Computed values

Crystal	Space group	System	lab value	Theory	Theoretical energy band gap [eV]
TiSSe	-	2D sheet, on the lattice of HfSSe	-	PBE	0.28
InAlSn2O6	R3, rhombohedral	-1% biaxial strain in the (0001) plane	-	PBEsol	1.18
RuSi2	Fm-3m, cubic	on the lattice of NiSi2	-	vdW-DF-cx	0.00
SiGe	Pmm2, orthorhombic	+2.4% biaxial strain in the (001) plane	Si0.5Ge0.5 (alloy, amorphous): optical gap = 1.45 eV (film, hydrogenated a-Si,Ge:H, about 50 at.% Ge, glow discharge, Tauc plot)	PBE+SOC	0.20
Ge2As2Te5	P-3m1, trigonal	-2% biaxial strain in the (0001) plane	-	rev-vdW-DF2	0.17
InAg3Se2	Pmmm	-	-	r2SCAN	0.00
Ca2BiTaO6	Pmm2, orthorhombic	-	-	PBE	1.43
Cu2PbO2	C2/c, monoclinic	-	band gap = 1.7 eV (powder, optical measurement)	revPBE	0.70